First-principles data

Compound  Space group  System  Functional  Computed E_gap [eV]  expt.
Na2PtO3  Fddd  -3% equibiaxial strain in (001), other strain components zero  WC  1.5  -
ordered Sc0.5Al0.5N  Cm  uniaxial strain ε = +3% along [001]  r²SCAN0  5.4  -
ZrSiO4  I41/amd  +1.5% uniaxial strain along [001]  PBE0@PBE  7.6  unstrained ZrSiO4 (body-centred tetragonal, I41/amd): band gap = 6.5 eV (approximate)
Li2GeTeO6  R3  -1% (11-20) biaxial strain  HSE06@PBE  3.3  unstrained Li2GeTeO6 (R3): band gap = 4.65 eV (powder, diffuse reflectance)
Cd3S2Te  P3m1  -3% equibiaxial strain in (0001), other strain components zero  DFT (LDA)  0.0  -
YLuO3  P3m1  -  DFT-HSE06  6.0  -
B2NP  Cm  +1.5% equibiaxial strain in (001), other strain components zero  DFT-PBEsol  0.9  -
InSbSe3  -  two-dimensional crystal  HSE06@PBE  1.2  -
willemite-II Si3N4  I-43d  -  HSE06@PBE  5.5  Si3N4 (amorphous): band gap = 4.8 eV (photoelectron spectroscopy)
L12 AuCu3  -  [110], [001] shear strain component = +0.75%  DFT-PBE  0.0  unstrained AuCu3 (Pm-3m): band gap = 0 eV (a metal, no gap)
TaVN2  P-6m2  -2.4% biaxial strain in the (10-10) plane  DFT-PBEsol  0.0  -
RbKH4N2  Pm  +1.5% uniaxial strain along [100]  DFT (LDA)  2.1  -